DFT results

When tetragonal HfGeN₂O (space group I4mm, tetragonal) is calculated with DFT-HSE06, the calculated band gap is 1.10 eV.

We ran MS2 on Ga2AlP3 (space group I-4m2) (+1.5% biaxial strain in the (001) plane) and found that its calculated band gap is 1.77 eV.

We ran SCAN on monoclinic ordered Cs₀.₅K₀.₅O (space group C2/c, monoclinic) and found that its calculated band gap is 2.56 eV.

We ran DFT (LDA) on hexagonal PdAg (space group P6̄m2, hexagonal) and found that its calculated band gap is 0.00 eV.

We ran DFT-HSE06 on MgGeZn3O5 (space group Imm2) (on the lattice of MgCdZn3O5) and found that its calculated band gap is 0.77 eV.

We ran DFT-HSE06 on tetragonal HfThCl₈ (space group I4̄m2, tetragonal) and found that its calculated band gap is 4.63 eV.

When cubic Rb₃RhH₆ (space group Fm3̄m, cubic) (uniaxial strain ∥ [110]: -2.4%) is calculated with DFT-HSE06, the calculated band gap is 4.60 eV.

We ran DFT-HSE06 on trigonal ordered CaAuAs₀.₅P₀.₅ (space group P3m1, trigonal) (remark: doubtful) and found that its calculated band gap is 0.00 eV.

In the lab, unstrained HfS3 (P21/m) shows a band gap of 1.95 eV. When monoclinic HfS₃ (space group P2₁/m, monoclinic) (uniaxial strain ∥ [010]: -4.5%) is calculated with HSE06+D3(BJ), the calculated band gap is 1.40 eV.

When orthorhombic Al₃BSb₄ (space group Amm2, orthorhombic) is calculated with DFT-HSE06, the calculated band gap is 0.41 eV.

In experiments on unstrained TaV2 (C-15, Fd-3m), the band gap is 0 eV (a metal, no gap). When C15 TaV₂ (space group Fd3̄m, cubic) (biaxially strained by +0.8% in the (111) plane) is calculated with DFT-HSE06, the calculated band gap is 0.00 eV.

We ran DFT-PBEsol on tetragonal ordered Cd₀.₂Hg₀.₄Zn₀.₄Se (space group I4̄m2, tetragonal) (in the MgHg₂Zn₂Se₅ lattice) and found that its calculated band gap is 0.00 eV.

When trigonal RbK₂Nb₃O₉ (space group P3m1, trigonal) is calculated with GW (G0W0@r²SCAN), the calculated band gap is 3.85 eV.

We ran DD-PBE0 on cubic LiVF₆ (space group Fm3̄m, cubic) and found that its calculated band gap is 8.01 eV.

When tetragonal ScAg₂GaS₄ (space group I4̄, tetragonal) is calculated with DFT-HSE06, the calculated band gap is 2.98 eV.

We ran HSE06+D3(BJ) on HfTiSe4 (space group P2/m) (at 2 GPa) and found that its calculated band gap is 0.00 eV.

We ran DFT-HSE06 on hexagonal SnMoTe₄ (space group P6̄m2, hexagonal) and found that its calculated band gap is 0.00 eV.

As measured, Cu2HgI4 (I-42m) has a band gap of 1.96 eV (film, optical measurement). When tetragonal Cu₂HgI₄ is calculated with DFT-HSE06, the calculated band gap is 1.95 eV.

We ran PBEsol+DMFT on D022 VPd3 (space group I4/mmm) (+1.5% shear strain between [100] and [001]) and found that its calculated band gap is 0.00 eV.

When tetragonal ordered ZrIn₀.₅Al₀.₅ (space group P4/mmm, tetragonal) is calculated with r²SCAN+SOC, the calculated band gap is 0.00 eV.

When Cd2Hg3STe4 (space group Cm) (-0.8% uniaxial strain along [010]) is calculated with N12, the calculated band gap is 0.00 eV.

When orthorhombic Mn₄Zn₃GaSi₄ (space group Amm2, orthorhombic) is calculated with DFT (LDA), the calculated band gap is 0.00 eV.

We ran BLYP on rhombohedral Co₂PdSn₄ (space group R3̄m, rhombohedral) and found that its calculated band gap is 0.00 eV.

We ran DD-r²SCANH+SOC on trigonal K₆O₂S (space group P3̄1m, trigonal) and found that its calculated band gap is 3.39 eV.

When Ba7SrSi16 (space group Pm) is calculated with DFT-HSE06, the calculated band gap is 1.33 eV.

We ran DFT-HSE06 on RbKO6 (space group C2/m) and found that its calculated band gap is 0.00 eV.

In experiments on Ni3In (P63/mmc), the band gap is 0 eV (a metal, no gap). When hexagonal Ni₃In (space group P6₃/mmc, hexagonal) is calculated with rev-vdW-DF2, the calculated band gap is 0.00 eV.

In experiments on SiC (4H, P63mc) at ambient pressure, the band gap is 3.3 eV (indirect). We ran DFT-PBEsol on 4H-SiC (space group P6₃mc, hexagonal) (P = 5 GPa) and found that its calculated band gap is 2.12 eV.

We ran DFT-PBEsol on Zn6SeSTe4 (space group I222) (-2.4% biaxial strain in the (010) plane, other dimensions held) and found that its calculated band gap is 0.41 eV.

When monoclinic LiY₂RuO₆ (space group P2₁/c, monoclinic) is calculated with DFT-PBEsol (remark: not the ground state), the calculated band gap is 0.19 eV.

When orthorhombic Cs₂PdClBr₃ (space group Amm2, orthorhombic) is calculated with DFT-HSE06, the calculated band gap is 2.91 eV.

When rhombohedral MgScCoNi₃ (space group R3m, rhombohedral) is calculated with PBEsol+DMFT, the calculated band gap is 0.00 eV.